First-principles data

With vdW-DF-cx, we obtain for Pb2WO5 in P4mm an E_form of -1.70 eV per atom.
With DD-r2SCANH with spin-orbit coupling, we obtain for CsLiAs2O6 in P1 a DD-r2SCANH minimum direct gap minus fundamental gap of 0.21 eV.
With r2SCAN+rVV10, Reuss's bound at 300 K, we obtain for ZrOTe in P4/nmm a bulk modulus (Reuss bound) at 300 K calculated with r²SCAN of 34 GPa.
Calculations on BiIrSe2S in Pnma with r2SCAN+rVV10 yield a cell volume per atom of 22.4 Å3/atom.
Calculations on PtO2 (platinum dioxide) in Fd-3m with HSE06 yield a net magnetic moment μ of 0.00 μB/atom.
Calculations on PaCI in Pmmn with r2SCAN+rVV10 yield a net magnetic moment μ of 0.00 μB/atom.
Calculations on monoclinic lithium zirconate with r2SCANh yield a calculated band gap of 5.37 eV. Experimentally, it has a smallest direct gap of 5.5 eV (powder, UV-vis diffuse reflectance).
With HSE06, we obtain for LiGaSi2O6 in Aea2 a calculated lowest direct bandgap of 6.33 eV.
With r2SCAN, we obtain for Cu2FeCrS4 in I-4 an E_form of -0.55 eV per atom.
With HSE06, we obtain for RbPoF5 in Ima2 a calculated lowest direct bandgap of 6.65 eV.
With PBE, we obtain for Na4VO4Cl in P4/nmm a cell volume per atom of 16.7 Å3/atom.
Calculations on Na2Mn3Cl8 in R-3m with r2SCAN (remark: the magnetic order is undecided) yield a maximum local moment m_max of 4.46 Bohr magnetons, a saturation magnetization of 0.19 T and an energy of the lowest non-ferromagnetic order relative to the ferromagnetic state of -0.9 meV per magnetic atom.